AlB2-type TiB<sub>2</sub>; rev-vdW-DF2; bulk modulus B<sub>0</sub>: 257 GPa; vs observed: bulk modulus = 250 GPa (single crystal, 300 K, rectangular parallelepiped resonance)
EuPO4 in P21/c; r2SCAN0; bulk modulus B<sub>0</sub>: 134 GPa; vs observed: bulk modulus = 127 GPa (polycrystal)
zircon-type VDyO<sub>4</sub>; BEEF-vdW; bulk modulus B<sub>0</sub>: 124 GPa; vs observed: bulk modulus = 118 GPa (powder, high-pressure X-ray diffraction in boron nitride)
Cs2W3O9(TeO3) in P63; vdW-DF-cx; bulk modulus B<sub>0</sub>: 58 GPa
dimorphite (As<sub>4</sub>S<sub>3</sub>); DFT-LDA; bulk modulus B<sub>0</sub>: 15 GPa; vs observed: bulk modulus = 17 GPa (dimorphite, isothermal, static compression)
cubic Hf<sub>3</sub>N<sub>4</sub> in #220; r2SCAN+D4; bulk modulus B<sub>0</sub>: 223 GPa; vs observed: bulk modulus = 250 GPa (cubic Th3P4 type, approximate, preliminary, pressure derivative fixed at 4)
GdFe3(BO3)4 in R32; r2SCAN+U, Reuss's bound, as under hydrostatic pressure; bulk modulus B<sub>0</sub>: 172 GPa
tausonite (TiSrO<sub>3</sub>); revPBE+D3; bulk modulus B<sub>0</sub>: 174 GPa; vs observed: bulk modulus = 174.2 GPa (cubic perovskite, calculated from measured elastic constants)